Simulation summary

| formula | symmetry | system | method | remark | result | expt. |
|---|---|---|---|---|---|---|
| half-Heusler TiPtGe | - | - | DFT (r2SCAN) | - | calculated minimum direct band gap 1.972 eV | - |
| WS2 | P63/mmc, No. 194 | - | PBE+D3(BJ) | - | static relative permittivity 11.6 | - |
| C14 Laves phase TiFe2 | P63/mmc | +3.6% uniaxial strain along [0001] | DFT (PBE) | doubtful | V/N 12.9 Å^3/atom | unstrained TiFe2 (P63/mmc): volume 12.89 Å³/atom (diffraction) |
| paraelectric LiTaO3 | - | -2.25% uniaxial strain along [1-100] | PW91 | - | calculated minimum direct band gap 3.228 eV | unstrained LiTaO3 (R3c): smallest direct gap 4.9 eV (298 K) |
| rock-salt RbBr | Fm-3m, No. 225 | +1.5% biaxial strain in the (110) plane | DFT (LDA) | - | V/N 38.4 Å^3/atom | unstrained RbBr (Fm-3m): volume 40.65 Å³/atom (diffraction) |
| KAgIn2Te4 | I-4 | - | DFT (PBE) | - | me* 0.10 mₑ | - |
| Si5C4Ge | Cm | +2.25% shear strain between [100] and [010] | GFN1-xTB (tight binding) | doubtful: so small a gap may close between the k-points | calculated band gap 0.06 eV | - |
| GaAl2P2Sb | P3m1, No. 156 | - | DFT (PBE) | - | lowest zone-centre optic mode frequency (negative when imaginary) 59.73 cm⁻¹ | - |
| beta-GaSe | P63/mmc | +1.6% biaxial strain in the (0001) plane | PBE+D3(BJ) | - | E(ε) − E(0) 3.657 meV per atom | - |
| Cu2InGaO4 | C2/m, No. 12 | - | PBE0 | - | calculated band gap 2.63 eV | - |
| Ir3Co5 | Fmm2, No. 42 | -1.2% biaxial strain in the (100) plane | DFT (PBEsol) | - | first-shell Ir bond distance (max.) 2.622 Å; strain component in the direction normal to (100) 0.864 % | - |
| Re2S3Te | P3m1, No. 156 | - | PBE+D3(BJ) | - | ΔHf -0.23 eV atom⁻¹ | - |
| TiSiO4 | P-3m1 | - | DFT (PBE) | - | me* 1.27 mₑ | - |
| W2Mo2S7Se | Cm, No. 8 | -2.4% biaxial strain in the (100) plane | PET-OMat-S+D3(BJ) (machine-learned potential) | - | E(ε) − E(0) 17.16 meV per atom; average in-plane normal stress (+ tensile, − compressive) -6.688 GPa | - |
| Pb2ZrSnO6 | R3m, No. 160 | - | revPBE | - | V/N 15.1 Å^3/atom | - |
| MgZrOs2C4 | P4mm, No. 99 | +1% biaxial strain in the (110) plane | CHGNet 0.3.0 (machine-learned potential) | - | V/N 12.3 Å^3/atom | - |
| LiTiAg2 | Fm-3m, No. 225 | on the lattice of LiTiPt2 | DFT (PBEsol) | - | density of electronic states g(E) within roughly 0.2 eV on either side of the Fermi level 0.863 states/eV per atom; average Fermi velocity 3.162 10⁵ m/s | - |
| HfZr3O8 | I-42m, No. 121 | - | SevenNet-0 (machine-learned potential) | - | V/N 11.6 Å^3/atom | - |
| Au2AlSn | P-6m2, No. 187 | -0.75% uniaxial strain along [0001] | PET-OMat-S (machine-learned potential) | - | V/N 21.3 Å^3/atom | - |
| Ba3SrNb2O9 | P-3m1, No. 164 | +3% biaxial strain in the (0001) plane, other dimensions held | DFT (PBE) | - | me* 0.95 mₑ | - |
| InGaAl2O6 | R3, No. 146 | - | DFT (PBE) | without LO-TO splitting | highest Γ-point phonon frequency 665 cm⁻¹ | - |
| WO3 | Pm-3m, No. 221 | - | WC | - | lowest zone-centre optic mode frequency (negative when imaginary) -244.6 cm⁻¹ | - |
| HgCd3S4 | P3m1, No. 156 | on the lattice of HgZn3S4 | DFT (PBE) | doubtful | mean electronic dielectric constant ε∞ 6.865; direction-averaged n(0) 2.620 | - |
| KLaZr2O6 | P4/mmm, No. 123 | - | hybrid DFT (HSE06) | - | calculated minimum direct band gap 4.813 eV | - |
| AgCu3As4S4 | Pm, No. 6 | - | PET-OMat-S (machine-learned potential) | without LO-TO splitting | highest Γ-point phonon frequency 359 cm⁻¹ | - |
| ScNbGe2 | Pmn21 | +1.5% biaxial strain in the (100) plane | DFT (PBEsol) | - | density of electronic states g(E) within roughly 0.2 eV on either side of the Fermi level 0.291 states/eV per atom | - |
| Sr2Hg2CTe | P-6 | - | DFT (PBEsol) | - | density of electronic states g(E) within roughly 0.4 eV on either side of the Fermi level 0.292 states/eV per atom | - |
| Pb5C3 | Pmm2, No. 25 | - | DFT (PBEsol) | - | mass density 9.883 g cm⁻³; mean NN distance 2.401 Å; unit cell dimension a 3.703 Å; lattice parameter b 8.646 Å; unit-cell parameter c 5.626 Å; d_avg (Pb site to first-shell neighbours) 2.505 Å | - |
| NaLiS | P63/mmc | - | DFT (PBEsol) | without LO-TO splitting | highest Γ-point phonon frequency 444 cm⁻¹ | - |
| In2Al2PSb3 | Pmm2 | - | DFT (PBEsol) | - | ΔHf -0.13 eV atom⁻¹ | - |
| Ti3IrSi4 | Pm | - | DFT (LDA) | - | V/N 13.9 Å^3/atom | - |
| Co3IrSi4 | R3 | - | SevenNet-l3i5 (machine-learned potential) | without LO-TO splitting | highest Γ-point phonon frequency 390 cm⁻¹ | - |